Computed values

formula	symmetry	case	theory	volume per atom [Å³/atom]	observed
PbY$_{3}$C	Pm$\bar{3}$m	-	DFT-PBEsol	23	-
RbBi2	Fd-3m	-	optB88-vdW	39	-
hexagonal diamond Si	P63/mmc	+2% biaxial strain in the (0001) plane	DFT-PBE	21	unstrained Si (Fd-3m): volume 20.02 Å³/atom (298 K, diffraction)
ordered Ge$_{0.5}$Si$_{0.5}$C	P$\bar{6}$m2	uniaxially strained by -1% along [1$\bar{1}$00]	PBE+D3(BJ)	14	-
B2 RuAl	Pm-3m	+1.6% uniaxial strain along [110]	SevenNet-l3i5 (machine-learned potential)	14	unstrained RuAl (Pm-3m): volume 13.39 Å³/atom (diffraction)
CaF2-type cobalt disilicide	-	uniaxially strained by +0.75% along [001]	PET-MAD-S 1.6 (machine-learned potential)	12	unstrained CoSi2 (Fm-3m): volume 12.87 Å³/atom (diffraction)
AgAu	P3m1	-	PET-OMat-S (machine-learned potential)	18	-
HfSiC$_{2}$	P3m1	uniaxially strained by -2.4% along [1$\bar{1}$00]	DFT-PBEsol	13	-
PdLi	P$\bar{6}$m2	-	DFT-PBEsol	13	volume 13.85 Å³/atom (diffraction)
InSc$_{2}$N$_{3}$	P$\bar{3}$m1	-	PET-OMAD-S (machine-learned potential)	12	-
rock salt sodium fluoride	-	-	DFT-PBE	13	volume 12.44 Å³/atom (303 K, diffraction)
HfVWC2	R3m	-	DFT (r2SCAN)	12	-
w-BN	P63mc	at 3 GPa	PW91	6	BN (F-43m) at ambient pressure: volume 5.91 Å³/atom (diffraction)
W2AgPt	Pmm2	-	DFT (r2SCAN)	16	-
hcp calcium	-	starting from the Cmcm structure	MEAM (force field)	44	Ca (Fm-3m): volume 43.34 Å³/atom (diffraction)
Ca$_{3}$GeP	Pm$\bar{3}$m	-	DFT (r2SCAN)	31	-
3C-silicon carbide	-	under biaxial strain of +3% in the (110) plane	SevenNet-l3i5 (machine-learned potential)	11	unstrained SiC (F-43m): volume 10.35 Å³/atom (diffraction)
ordered Si$_{0.5}$Ge$_{0.5}$	P$\bar{6}$m2	-	DFT (r2SCAN)	21	-
rutile lead dioxide	-	-	PET-OMAD-S (machine-learned potential)	14	volume 13.88 Å³/atom (diffraction)
calcite calcium carbonate	R$\bar{3}$c	under biaxial strain of +0.8% in the (0001) plane	PET-OMAD-S (machine-learned potential)	12	unstrained CaCO3 (R-3c): volume 12.22 Å³/atom (diffraction)
gold	Fm$\bar{3}$m	-	DFT (r2SCAN)	18	volume 16.96 Å³/atom (diffraction)
ordered In$_{0.5}$Ga$_{0.5}$N	P$\bar{4}$m2	-	GFN1-xTB (tight binding)	15	-
Ga$_{3}$P$_{2}$As	P3m1	-	GFN1-xTB (tight binding)	23	-
B11 TiAg	P4/nmm	-	MACE-MPA-0 (machine-learned potential)	18	TiAg (P4/mmm): volume 17.17 Å³/atom (diffraction)
β-Y2Si2O7	C2/m	-	DFT-PBEsol	13	volume 12.91 Å³/atom (100 K, diffraction)
InAl3As4	R3m	-	DFT-PBEsol	24	-
cubic lithium iodide	-	pressurized to 1 GPa	DFT-PBEsol	25	LiI (Fm-3m) at ambient pressure: volume 27.00 Å³/atom (diffraction)
Ni3N	P6322	-	DFT-PBEsol	9	-
zirconium difluoride	I4/mmm	-	DFT (LDA)	12	-
A15 SnV$_{3}$	-	-	optB86b-vdW	15	volume 15.23 Å³/atom (diffraction)
B2 YRh	Pm-3m	-	DFT-PBE	20	volume 19.77 Å³/atom (diffraction)
AlBP$_{2}$	P3m1	-	DFT-PBE	16	-